DFT results

Ta4Sb (I4/m) / r²SCAN / volume-normalized absorption cross section of a small nanosphere in water (400–700 nm) 9.7 μm²/μm³ / volume-normalized absorption cross section of a small nanosphere in water (700–1350 nm) 4.3 μm²/μm³
KH2ICl8 (P-1) / r2SCAN+rVV10 / VBM-referenced center of mass of the occupied Cl 3p partial DOS -1.70 eV
Cu3Nb2O8 (P-1) / r2SCAN+U / calculated minimum vertical gap between the valence and conduction bands 2.09 eV; vs experimental value: Cu3Nb2O8 (P-1): band gap = 2.5 eV (film, 145 nm, 295 K, UV-vis absorption edge)
NaTl2GdF6 (I4/m) / r2SCAN + spin-orbit coupling / spin magnetisation 0.47 T
Y4MgCu3 (Pmmm) / r²SCAN / product of resistivity and electron mean free path along the least favourable axis 23.2 ×10⁻¹⁶ Ω m²
ZrFe5B2 (Immm) / r²SCAN / reflectance at a wavelength of 450 nm 52 % / reflectance at a wavelength of 550 nm 58 % / reflectance at a wavelength of 633 nm 60 % / reflectance at a wavelength of 650 nm 60 %
Cs2GeI2Br2 (I4/mmm) / r2SCAN+rVV10 / electron DOS effective mass 1.1 m_0 / effective density of states in the conduction band at 300 K 2.9e+19 per cm³ / splitting between the lowest and second-lowest conduction bands 0.00 eV / valence-band hole effective mass 0.12 m_0 / density-of-states mass md* for holes 0.50 m_0 / valence-band effective DOS at 300 K 8.8e+18 per cm³
NaBiO2 (C2/c) / r²SCAN / pressure derivative of the band gap -89.5 meV/GPa / calculated dE_g/d ln V 3.75 eV / calculated volume deformation potential of the minimum direct band gap 3.75 eV / K 41.9 GPa
La2Pt2Zn (P4/mbm) / r²SCAN / spectral extent of optical hyperbolicity 0.00 eV / average imaginary part of the interband relative permittivity (800–2500 nm) 34
Sc2MgTiC (P4/mmm) / r²SCAN / Ti–C nearest-neighbor distance 2.13 Å / Sc–C nearest-neighbor distance 2.30 Å / Sc–Mg nearest-neighbor distance 3.14 Å
TaV2C2 (R-3m) / r²SCAN / N(EF) 0.49 per eV per atom
Ba7Ge3N2 (Cmmm) / r²SCAN / reflectance at a wavelength of 450 nm 42 % / reflectance at a wavelength of 550 nm 42 % / reflectance at a wavelength of 633 nm 42 % / reflectance at a wavelength of 650 nm 42 %